Calculated properties

| compound | space group | system | theory | remark | net magnetic moment μ [Bohr magnetons per atom] | experimental value |
|---|---|---|---|---|---|---|
| manganese phosphorus trisulfide (MnPS₃) | C2/m | +3% biaxial strain in (001), no Poisson relaxation | DFT-LDA | - | 0.00 | - |
| NiCoFe₂ | P2/m | - | SCAN | - | 2.02 | - |
| CoFe₂V | P4/mmm | uniaxial strain ε = -1.5% along [100] | DFT-LDA | doubtful | 1.07 | - |
| LuRh₂Mn | Fm3̄m | - | r²SCAN+rVV10 | - | 1.14 | - |
| CuIn2GeO6 | P-6m2 | +3% biaxial strain in the (11-20) plane, other dimensions held | PBEsol+D3(BJ) | - | 0.10 | - |
| PdCo₅ | R32 | uniaxial strain ε = -2% along [11̄00] | DFT (PBEsol) | - | 1.44 | - |
| V₂PBr | Amm2 | at p = 10 GPa | r2SCAN meta-GGA | - | 0.01 | - |
| NiPt | R3̄m | - | PW91 | - | 0.50 | Ni0.5Pt0.5 (alloy, Fm-3m): saturation moment per atom 0.22 μB (average moment per atom) |
| LiNiVO4 | Imma | - | PBE+U | - | 0.00 | - |
| Mn3Cu3CdAl5 | P4mm | - | WC | - | 0.55 | - |
| Ru₂CaSrO₆ | Imm2 | uniaxial strain ε = +2% along [100] | WC | - | 0.36 | - |
| Li3BiFe2O6 | C2/m | - | r2SCAN meta-GGA | - | 0.00 | - |
| ordered MnTe₀.₇₅Se₀.₂₅ | R3̄m | uniaxial strain ε = +1.5% along [0001] | DFT (PBEsol) | - | 0.00 | - |
| double perovskite FeCrLa₂O₆ | R3̄ | uniaxial strain ε = +3% along [11̄00] | DFT (PBEsol) | - | 0.20 | - |
| C15 Fe₂Sc | - | - | DFT (PBE) | - | 0.91 | Fe2Sc (P63/mmc): net moment 0.967 μB/atom (at 4.2 K, by magnetometry) |
| Fe₂Sr₃O₆ | I4/mmm | - | MS2 | - | 0.20 | - |
| Mn3PdNi4 | Cmmm | - | DFT-LDA | - | 1.58 | - |
| Co₂Fe₅ | C2/m | - | DFT (PBEsol) | - | 2.27 | - |
| L12 PtNi₃ | Pm3̄m | - | WC | - | 0.57 | saturation moment per atom 0.415 μB (Cu3Au type, 0 K, ordered state) |
| CeEu₃O₄ | Amm2 | at p = 15 GPa | HSE06 hybrid DFT | - | 2.87 | - |
| Ba3Fe2WO9 | P63mc | - | PBE+U | - | 0.00 | - |
| CoScF₅ | Cmcm | - | r2SCAN meta-GGA | - | 0.00 | - |
| VTi₂TaO₈ | Pmmm | using the TaTi₂NbO₈ cell parameters | DFT (PBEsol) | - | 0.15 | - |
| Zr2VRu3Si3 | Amm2 | +2% biaxial strain in the (001) plane | DFT (PBE) | - | 0.14 | - |
| ReW₂TaS₈ | P6̄m2 | - | DFT (PBEsol) | - | 0.04 | - |
| Pt₆CoMn | P4mm | - | DFT (PBEsol) | - | 0.00 | - |
| Ni₅PtMn₂ | P4/mmm | uniaxial strain ε = -1% along [100] | DFT (PBEsol) | - | 1.15 | - |
| Al₃MnCr₂O₉ | P2₁ | - | r2SCAN meta-GGA | - | 0.27 | - |
| CrNb₄CN₄ | R3m | - | HSE06 hybrid DFT | - | 0.20 | - |
| NbRuO₄ | Cmmm | - | r2SCAN meta-GGA | - | 0.18 | - |
| Mn₂CaSr₂O₇ | Cmcm | - | PBE+U | - | 0.00 | - |
| antiperovskite InCo₃N | - | FM | DFT-LDA | - | 0.46 | - |